DFT results

RaCd2P2 (I4/mmm, tetragonal) by PET-MAD-S 1.6 (machine-learned potential) -> volume 26.2 A^3/atom
YScPt2 (P4/mmm, tetragonal) by PET-MAD-S 1.6 (machine-learned potential) -> volume 19.4 A^3/atom
HgGaTeI (P3m1, trigonal) by r2SCAN+rVV10 -> volume 33.1 A^3/atom
Cd3HgS2Te2 (P3m1, trigonal) by GGA-PBEsol -> volume 29.3 A^3/atom
SrRuSn3 (I4mm, tetragonal) by GGA-PBEsol -> volume 25.3 A^3/atom
KNaLiRhH6 (F-43m, cubic) by HSE -> volume 10.7 A^3/atom
In8GaBi2 (Immm, orthorhombic) by r²SCAN -> volume 27.7 A^3/atom
Ti6MnP2 (P-62m, hexagonal) by GGA-PBEsol -> volume 14.3 A^3/atom
PdPtNi2Si2 (P2_1/m, monoclinic) by GGA-PBEsol -> volume 12.5 A^3/atom
Cd4S3Se (Pmmm) by MACE-MPA-0 (machine-learned potential) -> volume 21.6 A^3/atom
scheelite lutetium orthovanadate by GGA-PBEsol -> volume 11.2 A^3/atom; vs expt.: LuVO4 (I41/amd): volume = 12.80 Å³/atom (298 K, diffraction)
BaAuO2 (R-3m, rhombohedral) by SevenNet-l3i5 (machine-learned potential) -> volume 23.8 A^3/atom
Cs2PtIClBr2 (Pm, monoclinic) by r2SCAN+D3(BJ) -> volume 40.9 A^3/atom
Nb2NiS4 (P-1, triclinic) by r²SCAN -> volume 16.5 A^3/atom
FeCo2Se4 (C2/m, monoclinic) by GGA-PBEsol -> volume 15.4 A^3/atom
Hf2SnS5Se (Cm, monoclinic) by PET-OMat-S+D3(BJ) (machine-learned potential) -> volume 22.6 A^3/atom
YCoIr4 (Cmmm) by MACE-MPA-0 (machine-learned potential) -> volume 16.7 A^3/atom
CoPt (R3m) by PET-OMat-S (machine-learned potential) -> volume 13.6 A^3/atom; vs expt.: CoPt (P4/mmm): volume = 13.34 Å³/atom (diffraction)
LaAuZnAs2 (P3m1, trigonal) by r²SCAN -> volume 22.8 A^3/atom
MoNiAs (P-62m, hexagonal) by r²SCAN -> volume 13.4 A^3/atom
Cu5Ag4 (I4/mmm, tetragonal) by MACE-MPA-0 (machine-learned potential) -> volume 14.7 A^3/atom
Fe2Mo (P6_3/mmc, hexagonal) by EAM (force field) -> volume 13.1 A^3/atom
Ti2Ni2CuAl5 (P4/mbm, tetragonal) by EAM (force field) -> volume 15.9 A^3/atom
Y5N (R-3m, rhombohedral) by GGA-PBEsol -> volume 25.6 A^3/atom
In6TeSe3S4 (P1, triclinic) by GGA-PBEsol -> volume 24.0 A^3/atom
TiTa2Mo3 (P4/mmm, tetragonal) by PET-OMat-S (machine-learned potential) -> volume 16.5 A^3/atom
Ag3AuAl2 (Amm2, orthorhombic) by GGA-PBEsol -> volume 16.0 A^3/atom
MgZn3Ag2F10 (Cm, monoclinic) by r²SCAN -> volume 12.7 A^3/atom
FePdMnNi (C2/m) by GGA-PBEsol (remark: doubtful) -> volume 11.8 A^3/atom
Zn7S3Te3Se (Cm, monoclinic) by MACE-MPA-0 (machine-learned potential) -> volume 24.6 A^3/atom
Ag10Te4SeS (C2, monoclinic) by r²SCAN -> volume 25.8 A^3/atom
BaPdGe (P2_13, cubic) by GGA-PBEsol -> volume 25.5 A^3/atom